{"compound": "Ge3Si3N8", "space_group": "P-6", "method": "HSE06", "calculated band-gap energy [eV]": 4.50}
{"compound": "CaPbHfTiO6", "space_group": "No. 82", "method": "PBE", "mean atomic volume [Å^3/atom]": 12.8}
{"compound": "wurtzite ZnO", "space_group": "No. 186", "system": "nitrogen-for-oxygen substitution, doped with 5.56% nitrogen", "method": "PBEsol+D3", "net magnetic moment of the simulation cell (spin only) [Bohr magnetons]": 0.958, "largest atomic spin magnetic moment [Bohr magnetons]": 0.353}
{"compound": "zinc-blende BeSe", "space_group": "F-43m", "system": "neutral Li interstitial, 32-atom cell, Be-rich", "method": "PBEsol+D3", "remark": "doubtful: it includes the strain energy of another functional's geometry", "formation enthalpy [eV]": 1.29}
{"compound": "SnTaVS6", "space_group": "No. 149", "system": "sheet, layer number N = 1", "method": "PBE+D3(BJ)", "formation enthalpy [eV/atom]": -0.69}
{"compound": "Pb4SnSeTe4", "space_group": "No. 160", "system": "(11-20) face, 9.1 Å thick", "method": "LDA", "E_vac − E_VBM [eV]": 4.91}
{"compound": "LaLuY2O6", "space_group": "No. 8", "system": "(0 1 0) face, 5.5 Å thick", "method": "r2SCAN", "calculated lowest direct bandgap [eV]": 2.861}
{"compound": "AgAl3", "space_group": "No. 2", "system": "neutral interstitial silver, 32-atom supercell", "method": "PBE", "largest host-atom relaxation distance [Å]": 1.775}
{"compound": "bcc Fe", "space_group": "No. 229", "system": "(0 0 1) face, 8.5 Å thick", "method": "WC", "density of states within about 0.2 eV of the Fermi energy [states/eV per atom]": 1.261, "near-EF spin polarization [%]": -34.28, "largest atomic spin magnetic moment [Bohr magnetons]": 2.950}
{"compound": "YSeH", "space_group": "P-6m2", "method": "r2SCAN", "lattice constant a [Å]": 3.839, "c-axis length [Å]": 3.918, "experiment": "a = 3.833 Å"}
{"compound": "K12C2TeSe", "space_group": "P2/m", "method": "MACE-MPA-0 (machine-learned potential)", "mean atomic volume [Å^3/atom]": 48.5}
{"compound": "GaB2P3", "space_group": "P3m1", "system": "Ge substituting for P (next to 1 B), 1 in 12", "method": "PET-MAD-S 1.6 (machine-learned potential)", "substitutional energy [eV]": 1.69}
{"compound": "Zn8La4C4AsP3", "space_group": "I4mm", "method": "PBE", "enthalpy of mixing ΔH_mix from the P4mm end members Zn2LaCP and Zn2LaCAs [meV/atom]": 0.883}
{"compound": "ilmenite ZnSnO3", "method": "HSE06@PBE", "calculated band-gap energy [eV]": 2.98, "experiment": "band gap 3.7 eV (powder, optical absorption)"}
{"compound": "MgGeTiSnO6", "space_group": "No. 146", "method": "PBE", "remark": "doubtful", "direction-averaged hole mass mh (harmonic mean) [m_e]": 2.292}
{"compound": "1T-PtSe2", "space_group": "No. 164", "system": "sheet, layer number N = 1", "method": "LDA", "E_vac − E_CBM [eV]": 4.55}